{"formula": "LiBeP", "sg": "P63mc", "xc": "DFT-HSE06", "mean atomic volume [Å3/atom]": 11.8, "experiment": "LiBeP (P4/nmm): volume 13.15 Å³/atom (diffraction)"}
{"formula": "KCa3Nb4O12", "sg": "No. 204", "xc": "DFT-r2SCAN", "D_calc [g/cc]": 4.84, "decomposition energy ΔE_d (compound minus competing phases) [meV atom⁻¹]": 22, "cohesive energy (E_coh) [eV per atom]": 6.36, "electronic density of states at the Fermi level N(E_F) [per eV per atom]": 0.23}
{"formula": "InGePS", "sg": "No. 186", "xc": "TASK", "calculated direct–fundamental bandgap difference (TASK) [eV]": 0.22}
{"formula": "KCaICl4", "sg": "No. 74", "xc": "HSEsol", "heat of formation [eV per atom]": -1.72}
{"formula": "ordered CdAs0.25P0.75", "sg": "No. 4", "case": "(001) surface plane", "xc": "r2SCAN+rVV10", "E_surf [J/m2]": 0.72}
{"formula": "Ca3SnI2", "sg": "No. 151", "xc": "r2SCAN+rVV10", "mean atomic volume [Å3/atom]": 34.4}
{"formula": "Pd3Bi5Te", "sg": "No. 156", "xc": "DFT-PBEsol", "net magnetization [μ_B/atom]": 0.00}
{"formula": "TaNb3C4", "sg": "Cmmm", "xc": "DFT-PBEsol", "D_calc [g/cc]": 9.58, "decomposition energy ΔE_d (compound minus competing phases) [meV atom⁻¹]": 14, "electronic density of states at the Fermi level N(E_F) [per eV per atom]": 0.34}
{"formula": "Ca2Ir2O7", "sg": "Fd-3m", "xc": "Meep, on r2SCAN", "wire-grid polarizer extinction ratio at 248 nm [dB]": 15.0, "TM transmittance of the wire-grid polarizer at 248 nm [%]": 47}
{"formula": "Ga3AsP3H3", "sg": "No. 36", "case": "gap: own, wavelength: 589, thickness: 500", "xc": "r2SCAN with independent particles and HSEsol's gap, at long wavelengths", "zero-frequency IPA refractive index n(0)": 2.77, "static birefringence Δn (IPA)": 0.009}
{"formula": "InGa7N8", "sg": "Cm", "xc": "DFT-r2SCAN", "net magnetization [μ_B/atom]": 0.00}
{"formula": "SrZr2N3", "sg": "P-3m1", "xc": "DFT-r2SCAN", "net magnetization [μ_B/atom]": 0.00}